DFT results

formula & space group & case & theory & result & experiment \\
\hline
Si4GeCSn2 & Cm & +0.75% biaxial strain in the (001) plane & MACE-MPA-0 (machine-learned potential) & E$_{strain}$ 0.904 meV/atom; average in-plane stress (σ$_{xx}$ + σ$_{yy}$)/2 (tensile > 0) 0.901 GPa & - \\
orthorhombic RuIr$_{2}$TaO$_{8}$ & Cmm2 & - & revPBE & DOS within ~0.4 eV of E$_{F}$ 0.411 states/eV per atom; spin polarization around the Fermi energy -4.03 %; largest local magnetic moment (spin contribution) 0.580 Bohr magnetons & - \\
rhombohedral MgS$_{2}$ & R-3m & started as C2/m & PBE+D3(BJ) & energy relative to the R-3m phase 0.00 meV/atom & - \\
wurtzite gallium mononitride & P6$_{3}$mc & +3% biaxial strain in the (0001) plane & PBEsol & lattice constant a 3.277 Å; unit-cell parameter c 5.110 Å; density ρ 5.850 g cm⁻³; mean nearest-neighbor separation 1.960 Å; smallest first-neighbour distance of gallium 1.960 Å; maximum first-shell bond length around gallium 1.984 Å & unstrained GaN (P63mc): density 6.095 g/cm³; unstrained GaN (hexagonal, P63mc): a = 3.189, c = 5.185 Å \\
In2Ga3BSb6 & Pmm2 & - & PET-OMat-S (machine-learned potential) & VRH shear modulus G 25.54 GPa; polycrystalline Young's modulus (Hill) 64.45 GPa & - \\
perovskite cadmium metastannate & - & - & SevenNet-0 (machine-learned potential) & E$_{form}$ -1.45 eV/atom & - \\
Ti$_{2}$CGe MAX phase & P6$_{3}$/mmc & - & SevenNet-l3i5 (machine-learned potential) & average volume per atom 13.5 Å3/atom & - \\
Cs2LiGaCl6 & Fm-3m & - & PBE & average volume per atom 27.6 Å3/atom & - \\
Fe2Co4PbSi & R-3m & - & PBE & average volume per atom 12.7 Å3/atom & - \\
cubic CuAlCr$_{4}$S$_{8}$ & F-43m & +1% biaxial strain in the (111) plane & PBE & lattice constant a 10.00 Å; density ρ 3.683 g cm⁻³; mean nearest-neighbor separation 2.329 Å; smallest first-neighbour distance of sulfur 2.294 Å; maximum first-shell bond length around sulfur 2.467 Å; out-of-plane strain normal to (111) -0.752 % & unstrained CuAlCr4S8 (F-43m): a = 9.941 Å (300 K, synchrotron powder XRD) \\
orthorhombic zirconium titanate & Pmn2$_{1}$ & +3% uniaxial strain along [100] & rigid-ion Morse (force field) & average volume per atom 19.5 Å3/atom & - \\
cubic BaSrZr$_{2}$O$_{6}$ & Fm-3m & -0.8% biaxial strain in the (111) plane & PBEsol & lattice constant a 8.300 Å; density ρ 5.848 g cm⁻³; mean nearest-neighbor separation 2.244 Å; smallest first-neighbour distance of barium 2.920 Å; maximum first-shell bond length around barium 2.949 Å; out-of-plane strain normal to (111) 0.659 % & - \\